Calculated properties

formula; space group; system; functional; remark; result; observed
In4Se3S; -; sheet, +1.6% equibiaxial in-plane strain; SCAN; doubtful; ionization energy 6.1 eV; -
L11 PtCu; R-3m; at 6 GPa; MEAM (force field); -; volume 13 Å³/atom; -
InN; -; -; GGA-PBEsol; -; volume 15 Å³/atom; volume = 15.39 Å³/atom (diffraction)
CuInAl; F-43m; -; AM05; -; "density of states within about 0.2 eV of the Fermi level 0.324 states/eV per atom; mean Fermi velocity 11.72 10⁵ m/s"; -
GeSnS2Se2; -; sheet, uniaxial ε = +2.4% along the shortest lattice translation; r²SCAN; -; ionization energy 6.4 eV; -
r-BN; R3m, #160; -; GFN1-xTB (tight binding); -; volume 9 Å³/atom; BN (F-43m): volume = 5.91 Å³/atom (diffraction)
MgCd4Se2Te3; I-4m2, #119; uniaxially strained by +1.5% along [110]; GGA-PBEsol; -; mean transverse strain -0.627 %; -
MgCdCl4; -; sheet, cell parameters taken from MgZnCl4; GGA-PBEsol; -; "mean distance to the nearest neighbour 2.510 Å; height between the outermost atoms 3.106 Å; mean distance from the Cd site to its 6 nearest neighbours 2.594 Å"; -
Pb2HfTiO6; I4/m; -1.5% biaxial strain in the (001) plane; GGA-PBE; -; "lattice constant a 5.628 Å; lattice constant c 8.272 Å; density 9.339 g/cm³; mean distance to the nearest neighbour 2.122 Å; shortest distance from Ti to its first shell of neighbours 1.959 Å; longest distance from Ti to its first shell of neighbours 2.023 Å"; -
Cd2SeSO8; Amm2, #38; +1.6% isotropic strain within the (001) plane; GLLB-SC; -; mean electron mass 0.49 m_e; -
MgSnO3; Pm-3m, #221; -; CHGNet 0.3.0 (machine-learned potential); -; "shear modulus (Hill average) 51.48 GPa; Young's modulus (Hill average) 142.2 GPa; elastic constant C11 311.0 GPa; elastic constant C12 142.0 GPa; elastic constant C44 36.53 GPa; Poisson's ratio (Hill average) 0.381"; -
PbS2O5; P2_1/c, #14; +2% isotropic strain within the (001) plane; HSE06@PBE; -; calculated band gap 5.0 eV; -
AuCl; P6_3/mmc, #194; -; GGA-PBE; without LO-TO splitting; top optical phonon 82 cm-1; -
CuZrWO6; P4_2nm, #102; +1% isotropic strain within the (110) plane; PET-OMat-S (machine-learned potential); -; "energy relative to the unstrained cell 1.530 meV/atom; mean in-plane stress, positive in tension 1.766 GPa"; -
Ge2NBr; -; sheet, on the lattice of Ge2NI; GGA-PBE; -; ionization energy 5.4 eV; -
MgSiO3 ilmenite; -; -; DFT-LDA; -; static permittivity 9; MgSiO3 (phase not stated): static permittivity = 6 (ceramic, at 1 MHz)